When the (101) Sr₂Sb₂Te surface (space group No. 139) (slab thickness = 4.2 Å) is calculated with HISS, the IP is 3.74 eV.
When the (110) In₂SeS surface (space group No. 31) (slab thickness = 3.8 Å) is calculated with HSE12, the theoretical energy band gap is 1.84 eV.
We ran HSE12s on a (10-10) film of RhIn₂ (roughly 13 angstroms thick) and found that its N(E) within ~0.2 eV of EF is 0.379 states/eV per atom.
When Mg₄YCu₂ (space group No. 166) is calculated with r²SCAN+SOC, the N(E) within ~0.4 eV of EF is 0.352 states/eV per atom.
When the (010) CaSn₂Te₃ surface (space group No. 71) (slab thickness = 9.4 Å) is calculated with r²SCAN+SOC, the IP is 4.17 eV.
When Sb substituting for Te (site 5 of 5) in Sn4Ge2STe5 (space group P3m1) (1 in 20) is calculated with HSE06, the substitution energy is 0.57 eV.
When the (100) surface of BeZn3Se4 (space group I-42m) (8.3 Å film) is calculated with WC, the theoretical energy band gap is 0.91 eV.
When C substituting for N (site 2 of 2) in Ti4N3 (space group I4/mmm) (6.67% C) is calculated with PBEsol, the N(E) within ~0.4 eV of EF is 0.534 states/eV per atom.
When the (112̄0) Cd₅SSe₃Te surface (space group No. 160) (slab thickness = 8.6 Å) is calculated with r²SCAN+SOC (remark: doubtful: it includes the strain energy of another functional's geometry), the surface formation energy is 0.31 J/m^2.
When Ag on the Pd site (site 4 of 4) in YPd₉In₂ (space group No. 123) (1 of 18 replaced) is calculated with r²SCAN+rVV10, the N(E) within ~0.4 eV of EF is 0.555 states/eV per atom.
We ran HSE06 on the (110) surface of PtCu (space group Pmc21) (7.9 Å film) and found that its theoretical energy band gap is 0.00 eV.
When a neutral Pt-on-Se antisite in PtSeTe (space group P21/m) (24-atom cell) is calculated with r2SCAN, the N(E) within ~0.4 eV of EF is 0.258 states/eV per atom.
When Ta₉Mo (space group No. 12) is calculated with r2SCAN, the volume per atom is 17.8 Å^3/atom.
We ran HSE06 on Sn₆Si₃Ge (space group No. 160) (remark: doubtful: it includes the strain energy of another functional's geometry) and found that its mixing enthalpy with respect to R3m Sn₃Ge₂ and R3m Sn₃Si₂ is 6.581 meV atom⁻¹.
When Si on the B site in In₂AlBAs₄ (space group No. 38) (1 of 4 replaced) is calculated with r2SCAN, the a is 4.073 Å, the lattice constant b is 8.019 Å, the length of lattice vector c is 11.52 Å, the average distance from the dopant site to its 4 nearest neighbors is 2.507 Å and the relative variation of the volume per atom is 2.252 %.
When the (100) Mg₆AuZn surface (space group No. 139) (slab thickness = 6.8 Å) is calculated with vdW-DF-C09, the electron work function is 3.31 eV.
We ran PBEsol on the (001) Tl₂HgBr₄ surface (space group No. 12) (slab thickness = 22.2 Å) and found that its IP is 5.72 eV.
We ran MACE-MPA-0 (machine-learned potential) on Ti substituting for Al in Pt3Al (space group I4/mcm) (1 in 8) and found that its substitution energy is -0.74 eV.
We ran mBEEF on TiNb2Mn3 (space group P4/mmm) and found that its N(E) within ~0.2 eV of EF is 0.471 states/eV per atom and its largest single-site spin moment (m_max) is 0.000 μ_B.
When a neutral Ni vacancy (site 4 of 7) in V₂Ni₁₃ (space group No. 2) (30-site supercell, μ_Ni at the Ni-rich limit) is calculated with PBEsol, the energy of formation is 1.77 eV.
We ran PET-OMat-S (machine-learned potential) on a neutral Ba vacancy (10-fold site) in Ba₂ZnS₃ (space group No. 62) (48-atom supercell, referenced to the pure elements) and found that its energy of formation is 6.27 eV.
We ran PBEsol on Rh on the Sc site in delafossite ScCuO₂ (space group No. 166) (1 of 7 replaced) and found that its theoretical maximum bandgap in the neighbourhood of the Fermi energy is 1.780 eV and its theoretical energy gap between occupied and unoccupied states is 1.780 eV. In experiments on undoped ScCuO2 (3-layer polytype, R-3m), the optical gap is 3.88 eV (powder, UV-vis absorption spectra).
When a neutral Au-on-Zn antisite (site 3 of 3) in Ba2PdAu3Zn4 (space group P-4m2) (30-atom cell) is calculated with r2SCAN, the average nearest-neighbor outward relaxation at the defect site is 0.248 Å and the maximum atomic displacement in the host lattice is 0.295 Å.
When the (100) VRuAg₂ surface (space group No. 129) (slab thickness = 8.8 Å) is calculated with r2SCAN, the N(E) within ~0.2 eV of EF is 0.461 states/eV per atom.